Simulation summary

We ran r²SCAN with independent particles and G0W0's gap, at long wavelengths on NaCl-type LiH (with r2SCAN cell and atomic positions) and found that its RI is 1.79 and its birefringence Δn is 0.000. In experiments on it, the refractive index is 1.9847 (at 589.2 nm, 298 K, prism refraction).
We ran r2SCAN meta-GGA on rock-salt CaS (Fm-3m) (on the r2SCAN+D4 structure) (remark: of the electrons alone, at long wavelengths) and found that its RI is 2.15 and its birefringence Δn is 0.000.
When Bi4O9B2 (No. 14) is calculated with HSE06 hybrid DFT (remark: of the electrons alone, at long wavelengths), the RI is 2.15 and the birefringence Δn is 0.0458.
When Sr2YTaO6 (P21/c) is calculated with RPBE (remark: of the electrons alone, at long wavelengths), the RI is 2.08 and the birefringence Δn is 0.0102.
We ran revPBE+D3 on CuEr2BaO5 (No. 62) (remark: of the electrons alone, at long wavelengths) and found that its RI is 2.52 and its birefringence Δn is 0.506.
When rock-salt RbI (Fm-3m) (on the r2SCAN+rVV10 structure) is calculated with r²SCAN+rVV10 with independent particles and HSE06's gap, at long wavelengths, the RI is 1.70 and the birefringence Δn is 0.000. In experiments on it, the refractive index is 1.62 (at 1550 nm).
When paraelectric SbSI is calculated with r²SCAN+D3 (remark: of the electrons alone, at long wavelengths), the RI is 2.99 and the birefringence Δn is 0.959. Experimentally, SbSI (phase not stated) has a refractive index of 2.7 (least principal value).
When Ti2Nd2O7 (No. 4) is calculated with revPBE+D3 (remark: of the electrons alone, at long wavelengths), the RI is 2.34 and the birefringence Δn is 0.118.
We ran revPBE on spinel Cr2ZnO4 (remark: of the electrons alone, at long wavelengths) and found that its RI is 2.43 and its birefringence Δn is 0.000.
When spinel MoNa2O4 is calculated with PBE+U (remark: of the electrons alone, at long wavelengths), the RI is 1.70 and the birefringence Δn is 0.000. In the lab, MoNa2O4 (Fd-3m) shows a refractive index of 1.714 (powder, at 589 nm, grain immersion).
When Nb3LiO8 (No. 14) is calculated with BLYP (remark: of the electrons alone, at long wavelengths), the RI is 2.32 and the birefringence Δn is 0.138.
We ran DFT (PBE) on CuB2O4 (No. 122) (remark: of the electrons alone, at long wavelengths) and found that its RI is 2.24 and its birefringence Δn is 0.186. Experimentally, it has a refractive index of 1.75 (at 589 nm) and a size of the birefringence of 0.0031 (at 800 nm, 293 K, static birefringence at the 1.55 eV probe energy).